Computed values

[PBE+D3] In2Ga2AlN5 (C222) (remark: doubtful): hole mass (harmonic mean over directions) = 0.293 m_e
[PW91] Ga6NP5 (C222), +1.2% biaxial strain in the (001) plane: hole mass (harmonic mean over directions) = 0.182 m_e
[PBE] delafossite CuAlO2 (R-3m), -0.8% biaxial strain in the (0001) plane (remark: doubtful): hole mass (harmonic mean over directions) = 2.044 m_e [experiment: unstrained CuAlO2 (delafossite 3R, R-3m): hole mass = 0.6 m_e (single crystal, in the basal plane, 300 K, ARPES)]
[PBE] WMoO6 (P4/n) (remark: doubtful): hole mass (harmonic mean over directions) = 3.155 m_e